[HSE06 hybrid DFT] orthorhombic YbMnO₃: volume per atom = 11.1 Å³ per atom; vs observed: volume = 11.02 Å³/atom (diffraction)
[r2SCAN meta-GGA] 1212-type TlSr₂YCu₂O₇: density = 6.82 g/cm³, energy above the convex hull of competing phases = -4 meV/atom, crystal binding energy relative to isolated atoms = 4.99 eV/atom
[r²SCAN+U, with HSE06's ε∞] CoGa₂O₄ (No. 227): highest Γ-point phonon frequency including LO–TO splitting = 712 cm^-1
[r2SCAN meta-GGA] Zr₃As₂ (No. 62): modulus of elasticity in shear = 67 GPa, Young's modulus (Y) = 172 GPa